Calculated properties

Mg5BeSSe5 (R3); r2SCAN meta-GGA; min. optical phonon freq. at Γ (imag. as negative) 65.82 1/cm
A15 Cr3Pt (Pm-3n), at 2.5 GPa; r²SCAN+rVV10; calculated band gap Eg 0.00 eV
rhombohedral Cu₂Al₅ (#166), under biaxial strain of +1.6% in the (0001) plane; SevenNet-l3i5 (machine-learned potential); V/N 14.9 Å3/atom
monoclinic AgAuSnO₂ (#15); HSE06 hybrid DFT; calculated band gap Eg 1.44 eV
hexagonal Sc₆CuTeSe (#190); HISS+SOC; calculated band gap Eg 0.00 eV
VNiSi (P-62m); HSE06 hybrid DFT (remark: not the ground state); average DOS within approximately ±0.2 eV of the Fermi level 0.237 states/eV per atom; spin polarization around the Fermi energy -42.95 %; G_Hill 120.7 GPa; E_Hill 298.9 GPa; largest atomic spin magnetic moment 1.526 μ_B; structural energy difference relative to the Pnma form -69.53 meV/atom
Ca3AsBrCl2 (P4/mmm), on the lattice of Ca3PBrCl2; BEEF-vdW; bulk modulus K 41 GPa
monoclinic Y₃GaSe₂ (#12); PET-OMat-S (machine-learned potential); transverse sound velocity vt of the polycrystalline aggregate 2.380 km/s; Debye temperature (elastic) 270.7 K
trigonal InBiSSe₂ (#156); rev-vdW-DF2 (remark: doubtful); me* 0.16 m_e
brannerite-type ZnV₂O₆; DFT (PBEsol); calculated minimum direct band gap 2.189 eV [expt.: smallest direct gap = 2.6 eV (powder, diffuse reflectance)]
Ba3Sc2Cu2O5S2 (I4/mmm), +0.5% biaxial strain in the (110) plane; r2SCAN meta-GGA; V/N 16.8 Å3/atom
rhombohedral Ti₂W₂C₃ (#166); PET-OMat-S (machine-learned potential); min. optical phonon freq. at Γ (imag. as negative) 62.40 1/cm
tetragonal Ti₂MoGe₂ (#127); rMS-RPBEl; E_form -0.61 eV per atom
PbBi2S4 (Cmcm); DFT (PBEsol); E_form -0.43 eV per atom
baddeleyite (ZrO₂), [010]–[100] shear strain: +4.5%; PET-MAD-S 1.6 (machine-learned potential); energy difference ΔE with respect to the unstrained lattice 9.127 meV/atom; τ 5.505 GPa
SrMg4Ag5 (P4/mmm); PET-OMat-S (machine-learned potential); min. optical phonon freq. at Γ (imag. as negative) 42.40 1/cm